{"compound": "NbN (niobium nitride)", "space_group": "P-62m, no. 189", "system": "neutral N self-interstitial (N_{i}), 36-atom host supercell, N-rich regime", "method": "mBEEF", "remark": "doubtful: it includes the strain energy of another functional's geometry", "formation energy E_f [eV]": 0.99}
{"compound": "Cu2CdO4", "space_group": "I41/a", "system": "S substituting for O, 1 in 16", "method": "hybrid DFT (HSE06)", "theoretical largest Eg near the Fermi energy [eV]": 1.325, "theoretical ε(lowest unoccupied) − ε(highest occupied) [eV]": 1.325}
{"compound": "In3P2As", "space_group": "C2, no. 5", "system": "(100)-oriented surface, 18.9 Å slab", "method": "DFT (PBEsol)", "valence band maximum below the vacuum level [eV]": 5.02}
{"compound": "MgIr2In", "space_group": "P4/mmm", "system": "neutral Mg-on-Ir antisite, 32-atom cell", "method": "r2SCAN+SOC", "average DOS within approximately ±0.4 eV of the Fermi level [states/eV per atom]": 0.297}
{"compound": "Ru5Ni3", "space_group": "P3m1", "method": "DFT (PBEsol)", "min. optical phonon freq. at Γ (imag. as negative) [1/cm]": 53.39}
{"compound": "Zr4PdAu", "space_group": "P4/mmm", "method": "DFT (PBEsol)", "average DOS within approximately ±0.2 eV of the Fermi level [states/eV per atom]": 0.535, "G_VRH [GPa]": 49.18, "E_VRH [GPa]": 131.4, "C11 [GPa]": 205.1, "C12 [GPa]": 85.73, "C13 [GPa]": 117.7}
{"compound": "scheelite-type MoCaO4", "space_group": "I4_1/a, no. 88", "system": "Pb incorporated on the Mo sublattice (Pb_{Mo}), 1 in every 8 substituted", "method": "DFT (r2SCAN)", "theoretical largest Eg near the Fermi energy [eV]": 2.329, "theoretical ε(lowest unoccupied) − ε(highest occupied) [eV]": 0.000, "experimental value": "undoped MoCaO4 (I41/a): band gap = 4.76 eV (single crystal, optical absorption edge)"}
{"compound": "4H-ZnS", "system": "Ti incorporated on the Zn sublattice (Ti_{Zn}) (site 2 of 2), 1 in every 16 substituted", "method": "hybrid DFT (HSE06)", "theoretical largest Eg near the Fermi energy [eV]": 1.639, "theoretical ε(lowest unoccupied) − ε(highest occupied) [eV]": 1.466, "total spin magnetic moment of the cell [μB]": 2, "maximum site-projected spin moment [μB]": 1.574, "experimental value": "undoped ZnS (4H, P63mc): band gap = 3.85 eV"}
{"compound": "Ag-In-Sn compound Ag6InSn", "space_group": "P-6m2, no. 187", "system": "Bi incorporated on the Sn sublattice (Bi_{Sn}), 1 in every 6 substituted", "method": "DFT (r2SCAN)", "average DOS within approximately ±0.4 eV of the Fermi level [states/eV per atom]": 0.279}
{"compound": "Al2ZnSeTe3", "space_group": "P1, no. 1", "method": "DFT (r2SCAN)", "G_VRH [GPa]": 22.91, "E_VRH [GPa]": 56.97, "Poisson's ratio (Hill)": 0.243, "longitudinal acoustic velocity (polycrystalline average) [km s⁻¹]": 3.784, "isotropic aggregate VS [km s⁻¹]": 2.203, "elastic-constant Debye temperature TD [K]": 236.3}
{"compound": "Bi3NbO7 (bismuth niobium oxide)", "space_group": "C222_1, no. 20", "system": "neutral missing Nb atom (V_{Nb}), 44-atom supercell", "method": "vdW-DF2", "total spin magnetic moment of the cell [μB]": 1, "maximum site-projected spin moment [μB]": 0.128}
{"compound": "Nb2O5", "space_group": "P21/m", "method": "HSE06+D3", "theoretical VBM–CBM gap [eV]": 4.34, "experimental value": "Nb2O5 (phase not stated): band gap = 3.41 eV"}